rock-salt SiC (space group Fm-3m), (001) surface, 4.1 Å film; PBE+D3; density of states within about 0.2 eV of the Fermi energy 0.558 states/eV per atom
L12 Pt3Sc; PBE; density of states within about 0.2 eV of the Fermi energy 0.718 states/eV per atom; ⟨vF⟩ 3.798 10⁵ m/s
As2Se3 (space group C2/m, monoclinic), two-dimensional (2D) nanosheet, 1 layer; PBE+D3(BJ); CBM depth below vacuum 4.36 eV
Al3AsGaP3 (space group Pmm2, orthorhombic), substitutional mercury impurity at the gallium site (Hg(Ga)), 1 in 4; r²SCAN; calculated widest band gap in the vicinity of the Fermi level 1.551 eV; calculated HOMO-LUMO energy gap ΔEHL 0.000 eV
Li2MgPb (space group P63/mmc, hexagonal), neutral lithium antisite on the lead site (Li(Pb)), 24-atom cell, from the pure elements; r²SCAN; E_form 2.29 eV
GeI3Na (space group P21/m, monoclinic), two-dimensional (2D) nanosheet, 1 layer; PBE0@PBE; calculated band gap Eg 4.37 eV
zinc-blende AlP (space group F-43m); PET-MAD-S 1.6+D3(BJ) (machine-learned potential); GH 48.20 GPa; VRH Young's modulus 120.9 GPa; elastic tensor component C11 124.7 GPa; elastic tensor component C12 60.79 GPa; elastic tensor component C44 63.51 GPa; polycrystalline Poisson's ratio ν (Hill average) 0.255
AlAsC2Ti4 (space group P-6m2, hexagonal), substitutional gallium impurity at the aluminum site (Ga(Al)), 1 in 4; PBEsol; density of states within about 0.4 eV of the Fermi energy 0.483 states/eV per atom
Ge3Si3Sn2 (space group R3m, rhombohedral); LDA; formation energy 0.10 eV per atom
corundum-type O3Rh2, (0001) facet, 9.2 Å film; r²SCAN; valence band maximum below the vacuum level 5.13 eV
Ge2Sb2Te5 (space group Cm); r²SCAN; lattice parameter a 13.54 angstrom; unit-cell parameter b 6.090 angstrom; cell parameter along the c axis 9.571 angstrom
rock salt CdO, substitutional phosphorus impurity at the oxygen site (P(O)), 1 in 16; LDA (remark: doubtful: the moment doesn't fit the electron count, so bands are partly filled on this k-mesh); total spin magnetic moment of the cell 0.852 μB; maximum atom-resolved spin moment 0.131 μB
Na2Pt (space group Cmcm, orthorhombic), substitutional cobalt impurity at the platinum site (Co(Pt)), under +1.5% of biaxial strain in the (10-10) plane, 1 in 8; MACE-MPA-0 (machine-learned potential); substitution energy 2.21 eV
WMoS4 (space group Pm), sheet, 2 layers; optB88-vdW; cleavage energy Ecl 0.46 J m-2
CrMoN4W2 (space group Cm, monoclinic), neutral nitrogen vacancy (V(N)) (next to 3 Cr and 3 W), 24-atom cell; RPBE (remark: doubtful); density of states within about 0.4 eV of the Fermi energy 0.514 states/eV per atom
Hg2Na (space group P6/mmm, hexagonal); r²SCAN; density of states within about 0.2 eV of the Fermi energy 0.337 states/eV per atom; ⟨vF⟩ 9.452 10⁵ m/s
Cu2Sb-type AlGeMn, (100) facet, 7.7 Å film; PBE (remark: doubtful: it includes the strain energy of another functional's geometry); surface energy per unit area 1.39 J m-2
orthorhombic GeSe, two-dimensional (2D) nanosheet, 1 layer; LDA; CBM depth below vacuum 3.56 eV; vs observed: GeSe (Pnma): electron affinity 4.27 eV (ionisation energy less the band gap)
rhombohedral Sb, lead substitutional (Pb(Sb)), 1 in 32; LDA; density of states within about 0.4 eV of the Fermi energy 0.262 states/eV per atom
Ru2P (space group Pnma), (010) surface, 3.8 Å film; PBEsol; E_vac − EF 4.87 eV
FeMoGe2 (space group P21); PET-OMat-S (machine-learned potential); lowest zone-center optical phonon frequency (negative if imaginary) 97.60 cm⁻¹
Se2Ta, neutral tantalum vacancy (V(Ta)) in a sheet, 36-atom cell, Se-rich; PET-MAD-S 1.6 (machine-learned potential); E_form 0.06 eV
HfSe2SnTe2, two-dimensional (2D) nanosheet; PBE; density of states within about 0.4 eV of the Fermi energy 0.274 states/eV per atom
Cd2O6SnTi (space group R3, rhombohedral), neutral hydrogen at an interstitial site (H(i)), 40-atom cell, from the pure elements; r²SCAN; E_form 1.17 eV
Cd2Te3Zn (space group Imm2, orthorhombic), (010) facet, 13.5 Å film; PET-OMAD-S (machine-learned potential); surface energy per unit area 0.26 J m-2
scheelite-type LuO4V, (001) facet, 8.2 Å film; r²SCAN; calculated minimum direct band gap 2.917 eV; vs observed: bulk LuO4V (I41/amd): band gap 3.8 eV (single crystal)
antiperovskite AuK3O; PBE; GH 14.35 GPa; VRH Young's modulus 35.76 GPa; elastic tensor component C11 46.40 GPa; elastic tensor component C12 11.99 GPa; elastic tensor component C44 12.71 GPa
GeSnTe2 (space group Cm, monoclinic), (010) facet, 8.6 Å film; PBE; CBM depth below vacuum 3.99 eV
SeTe2Y2, two-dimensional (2D) nanosheet; PBEsol; valence band maximum below the vacuum level 5.72 eV
wurtzite BN, (11-20) facet, 8.9 Å film; HSE06@PBE; calculated band gap Eg 5.30 eV; vs observed: bulk BN (h-BN, P63/mmc): band gap 6.1 eV
CrHfN3Nb (space group P3m1, trigonal), substitutional sulfur impurity at the nitrogen site (S(N)) (next to 3 Hf and 3 Nb), 1 in 12; PBEsol (remark: doubtful: the cells may differ in a second way, such as a distortion that only some of them made, so their differences needn't come from the stated change); density of states within about 0.4 eV of the Fermi energy 0.362 states/eV per atom; electron spin polarization in an energy window around EF -7.08 %; total spin magnetic moment of the cell 8.516 μB; maximum atom-resolved spin moment 2.445 μB
Janus SSeSn (space group P3m1, trigonal), two-dimensional (2D) nanosheet, 1 layer; r2SCAN+D3(BJ) (remark: doubtful); CBM depth below vacuum 5.08 eV